Computed values

At the HSE06@PBE level, MgSnO2 (Imma) (+1% uniaxial strain along [010]) shows a calculated band gap Eg of 2.38 eV.
According to PBEsol, Nb3TaP4 (C2/m) has an average volume per atom of 15.9 Å3/atom.
At the PBEsol level, YScO3 (yttrium orthoscandate) (R-3c) (on the lattice of YLuO3) shows a hole eff. mass (directional harmonic avg.) of 0.773 m_e.
According to rev-vdW-DF2, CuGeO2 (P4/nmm) (on the lattice of SnGeO2) has an average DOS within approximately ±0.2 eV of the Fermi level of 0.253 states/eV per atom.
At the PBE level, Ge5Si3C4 (Pm) shows a formation energy per atom of 0.45 eV/atom.
According to PBE, HfWS4 (Cmmm) has a calculated band gap Eg of 0.00 eV.
According to BLYP, cubic FeBaO3 (Pm-3m) (spins alternating (001) planes) has a net magnetic moment μ of 0.00 Bohr magnetons per atom. In the lab, FeBaO3 (cubic perovskite, Pm-3m) shows a saturation moment per atom of 0.7 μB (powder, in a saturating field, magnetisation).
At the LDA level, MoW3O12 (P4/mmm) (at 3 GPa) shows an a-axis length of 7.542 Å, a c-axis length of 3.771 Å, a mass density of 6.498 g/cm³, an average nearest-neighbor distance of 1.884 Å, a minimum first-shell distance around Mo of 1.879 Å and a longest Mo bond length in the first coordination shell of 1.886 Å.